First-principles data

## InTe (P-6m2)
r²SCAN+D3(BJ) results
calculated band gap Eg: 0.61 eV
measured: InTe (I4/mcm): band gap 0.22 eV (polycrystal, optical absorption)

## BaCa2Sb2 (P-3m1), at the lattice parameters of BaCa2Bi2
RPBE results
calculated band gap Eg: 1.24 eV

## rock-salt MnTe (Fm-3m), on the lattice of CrTe
HSEsol results
calculated band gap Eg: 0.00 eV
measured: unstrained MnTe (NiAs type, P63/mmc): optical gap 1.3 eV (bulk, p-d transition)

## ordered Sn0.25Ge0.125Si0.625 (Cmm2)
HSE06 hybrid DFT results
calculated band gap Eg: 0.71 eV

## SnGe2SiO8 (C2/m), +1% biaxial strain in the (001) plane, other dimensions held
DFT (PBEsol) results
calculated band gap Eg: 1.56 eV

## Sr3HfTi2O9 (P4/mmm)
HSE06 hybrid DFT results
calculated band gap Eg: 3.26 eV

## NbSi2C2Sn (P3m1)
DFT-LDA results
calculated band gap Eg: 0.00 eV

## LiZnP (F-43m)
GW (G0W0 from PBEsol) results
calculated band gap Eg: 1.77 eV
measured: band gap 2.04 eV (half-Heusler)

## PtNi3Si4 (R3), biaxially strained by -4.5% in the (0001) plane
DFT (PBE) results
calculated band gap Eg: 0.00 eV

## TaNbTiN3 (P-62m)
rSCAN results
calculated band gap Eg: 0.00 eV

## CdHgZnS3 (Cm)
HSE06@PBE results
calculated band gap Eg: 1.63 eV

## LuTaO4 (P-4m2), under an applied pressure of 3 GPa
PBE0@PBE results
calculated band gap Eg: 5.22 eV